{"formula": "NaBa2CsCl6", "sg": "R3", "xc": "HSE06+BSE", "refractive index at 589 nm with excitons": 1.757}
{"formula": "AlBN2", "sg": "R3m", "case": "external pressure of 4.5 GPa", "xc": "HSE06+BSE", "refractive index at 589 nm with excitons": 2.257}
{"formula": "HfSn3O8", "sg": "P-4m2", "xc": "HSE06+BSE", "refractive index at 589 nm with excitons": 1.972}
{"formula": "zinc blende magnesium monosulfide", "xc": "HSE06+BSE", "refractive index at 589 nm with excitons": 2.239, "experimental value": "MgS (Fm-3m): refractive index 2.268 (at 589 nm, 298 K)"}
{"formula": "MgAl2O4 spinel", "sg": "Fd-3m", "case": "-4.5% uniaxial strain along [111]", "xc": "HSE06+BSE", "refractive index at 589 nm with excitons": 1.770, "experimental value": "unstrained MgAl2O4 (Fd-3m): refractive index 1.72 (mean index)"}
{"formula": "Ba2CdB2O6", "sg": "C2/m", "xc": "G0W0+BSE", "refractive index at 589 nm with excitons": 1.871}
{"formula": "Sr2ScSbO6", "sg": "I4/m", "case": "+1.6% (110) biaxial strain", "xc": "HSE06+BSE", "refractive index at 589 nm with excitons": 2.081}
{"formula": "MgZn5O6", "sg": "P-3m1", "xc": "HSE06+BSE", "refractive index at 589 nm with excitons": 2.099}
{"formula": "ordered Mg0.5Zn0.5O", "sg": "P4/nmm", "xc": "HSE06+BSE", "refractive index at 589 nm with excitons": 2.003}
{"formula": "CdZnSc4O8", "sg": "F-43m", "case": "on the lattice of CdZnIn4O8", "xc": "HSE06+BSE", "refractive index at 589 nm with excitons": 2.139}
{"formula": "LiGeNO", "sg": "R3m", "xc": "HSE06+BSE", "refractive index at 589 nm with excitons": 2.084}
{"formula": "Na3TeF", "sg": "Pm-3m", "case": "+1.2% [111] uniaxial strain", "xc": "HSE06+BSE", "refractive index at 589 nm with excitons": 2.401}
{"formula": "Sc2InGaO6", "sg": "P-3m1", "xc": "G0W0+BSE", "refractive index at 589 nm with excitons": 2.168}
{"formula": "Zn2ZrO4", "sg": "Fd-3m", "xc": "HSE06+BSE", "refractive index at 589 nm with excitons": 2.083}
{"formula": "BeMg3Te4", "sg": "I-42m", "xc": "G0W0+BSE", "refractive index at 589 nm with excitons": 2.596}
{"formula": "strontium monoaluminate", "sg": "C2", "case": "+0.75% (010) biaxial strain", "xc": "HSE06+BSE", "refractive index at 589 nm with excitons": 1.758, "experimental value": "unstrained SrAl2O4 (P21): refractive index 1.649 (at 589 nm, least principal value)"}
{"formula": "strontium zirconium trioxide", "sg": "R-3c", "xc": "HSE06+BSE", "refractive index at 589 nm with excitons": 2.178}
{"formula": "LaPbSbO6", "sg": "P312", "case": "lattice parameters set to LaSnSbO6 values", "xc": "HSE06+BSE", "refractive index at 589 nm with excitons": 2.059}
{"formula": "HfSi2GeO8", "sg": "Cmm2", "case": "external pressure of 4.5 GPa", "xc": "HSE06+BSE", "refractive index at 589 nm with excitons": 1.997}
{"formula": "SrO", "sg": "P42/mnm", "case": "on the lattice of BaO", "xc": "G0W0+BSE", "refractive index at 589 nm with excitons": 1.874, "experimental value": "unstrained SrO (rock-salt, Fm-3m): refractive index 1.87 (at 589 nm)"}
{"formula": "rock salt magnesium selenide", "xc": "G0W0+BSE", "refractive index at 589 nm with excitons": 2.689, "experimental value": "refractive index 2.44 (rock salt, at 589 nm)"}
{"formula": "Al2PAs", "sg": "R3m", "case": "on the lattice of Ga2PAs", "xc": "HSE06+BSE", "refractive index at 589 nm with excitons": 3.247}
{"formula": "BeZnS2", "sg": "R3m", "xc": "HSE06+BSE", "refractive index at 589 nm with excitons": 2.516}
{"formula": "rubidium cadmium trichloride", "sg": "P63/mmc", "xc": "HSE06+BSE", "refractive index at 589 nm with excitons": 1.837, "experimental value": "RbCdCl3 (Pnma): refractive index 1.696 (powder, at 589 nm, middle principal value, grain immersion in white light)"}